{"formula": "α-quartz O2Si", "sg": "P3121", "xc": "GGA-PBE", "volume per atom [Å³/atom]": 13.4, "expt.": "volume 12.57 Å³/atom (diffraction)"}
{"formula": "S2Se3Zn5", "sg": "I-4m2", "case": "+0.5% biaxial strain parallel to (100)", "xc": "Stillinger-Weber (force field)", "strain-induced change in total energy [meV atom⁻¹]": 0.417, "mean biaxial stress (tension positive) [GPa]": 0.618}
{"formula": "CuAu-ordered AsGa2Sb", "sg": "P-4m2", "case": "+1.6% biaxial strain parallel to (110)", "xc": "LDA", "lowest q = 0 optical phonon frequency ν_opt (minus sign if imaginary) [cm-1]": 62.70}
{"formula": "Ta2TiC3", "sg": "P-3m1", "case": "on the lattice of Hf2TiC3", "xc": "GGA-PBE", "computed band gap [eV]": 0.00}
{"formula": "HgSeTe2Zn2", "sg": "I-4m2", "xc": "PET-OMat-S (machine-learned potential)", "lowest q = 0 optical phonon frequency ν_opt (minus sign if imaginary) [cm-1]": 27.84}
{"formula": "Hg2STe", "sg": "P-4m2", "case": "lattice fixed to that of Cd2STe", "xc": "LDA", "computed band gap [eV]": 0.00}
{"formula": "C5Pb2Sn3", "sg": "C2", "xc": "GGA-PBE", "average of the 4 shortest interatomic distances from the Sn site [Å]": 2.206}
{"formula": "NbS2Se2W", "sg": "P3m1", "xc": "PBE+D3(BJ)", "mass density [g/cc]": 7.171, "average nearest-neighbor distance [Å]": 2.478, "unit cell dimension a [Å]": 3.287, "unit-cell parameter c [Å]": 12.35, "average of the 6 shortest interatomic distances from the Nb site [Å]": 2.514}
{"formula": "TiNbO4", "sg": "P-4m2", "case": "at 1.5 GPa", "xc": "r²SCAN", "magnetic moment per atom [μ_B/atom]": 0.17}
{"formula": "AlFeLa2O6", "sg": "P4/mmm", "xc": "GGA-PBE", "unit cell dimension a [Å]": 5.504, "unit-cell parameter c [Å]": 3.795, "mass density [g/cc]": 6.594, "average nearest-neighbor distance [Å]": 2.059}
{"formula": "As5B4In", "sg": "R3m", "xc": "PET-OMat-S (machine-learned potential)", "remark": "doubtful: it includes the strain energy of another functional's geometry", "ΔH_f [eV/atom]": 0.09}
{"formula": "Br6HgK2Zn", "sg": "P4/mmm", "case": "at 4.5 gigapascals", "xc": "GGA-PBEsol", "computed band gap [eV]": 0.00}